Compound; Space group; Case; Theory; Remark; Result; lab value
cesium niobate; No. 160; -; HSE06; doubtful: the cell is unstable against strain in DFT; "elastic constant C11 130.8 GPa; elastic constant C12 35.88 GPa; elastic constant C13 3.10 GPa; elastic constant C33 138.3 GPa; elastic constant C44 1.94 GPa"; -
palladium monotelluride; No. 225; +1.5% isotropic strain within the (001) plane; WC; -; "DOS within ~0.2 eV of E_F 0.628 states/eV per atom; average Fermi velocity 9.318 10⁵ m/s; strain-induced change in total energy 6.598 meV per atom; average in-plane stress (tensile positive) 3.411 GPa"; -
Ru4Pt2NiAl7 intermetallic; No. 12; -; HISS; -; calculated VBM–CBM gap 0.00 eV; -
Cu2HgGeSe3Te; No. 8; uniaxial strain ε = +1.2% along [010]; r2SCAN; -; "DOS within ~0.2 eV of E_F 0.051 states/eV per atom; strain-induced change in total energy 0.605 meV per atom; stress along the uniaxial loading direction (positive for tension) 0.719 GPa"; -
lithium lutetium niobium oxide (LiLu2NbO6); No. 14; -; r2SCAN; -; volume per atom 11.6 A^3/atom; -
TiAg6Al intermetallic; No. 25; -; PBEsol; doubtful; "589 nm refractive index 3.613; 193 nm refractive index 1.096"; -
silver gold oxide (AgAu3O4); No. 2; P-1 ordering, 43% unlike pairs; r2SCAN; -; volume per atom 15.5 A^3/atom; -
vanadium tin selenide (VSn3Se8); No. 10; -; rev-vdW-DF2; -; "DOS within ~0.4 eV of E_F 0.465 states/eV per atom; DOS spin polarization near E_F 33.34 %; maximum spin magnetic moment on a single atom 0.894 μ_B"; -
MnP-type nickel monosilicide; -; -; PBEsol+DMFT; -; calculated VBM–CBM gap 0.00 eV; band gap = 0 eV (a metal, no gap)
ramsdellite titanium dioxide; No. 62; uniaxial strain ε = +2.4% along [001]; r2SCAN; -; "strain-induced change in total energy 1.580 meV per atom; stress along the uniaxial loading direction (positive for tension) 1.894 GPa"; -
cadmium magnesium selenide (CdMgSe2); No. 59; -; r2SCAN+rVV10; -; "volumetric mass density 4.583 g cm⁻³; average nearest-neighbor distance 2.612 Å; lattice parameter along the a axis 4.081 Å; lattice parameter b 4.157 Å; c-axis lattice parameter 12.59 Å; mean distance between the cadmium site and the 5 closest atoms 2.885 Å"; -
Sc4AgZn2Al intermetallic; No. 5; -; BEEF-vdW; doubtful: it includes the strain energy of another functional's geometry; total energy with respect to the R-3m-ordered phase 0.107 meV per atom; -